{"formula": "rocksalt barium selenide", "xc": "PBE+SOC", "bulk modulus K [GPa]": 38, "measured": "bulk modulus 41.5 GPa"}
{"formula": "B2 AuMg", "case": "under an applied pressure of 15 GPa", "xc": "DFT-PBEsol", "cell volume per atom [Å3/atom]": 15.3, "measured": "AuMg (Pm-3m) at ambient pressure: volume 17.31 Å³/atom (diffraction)"}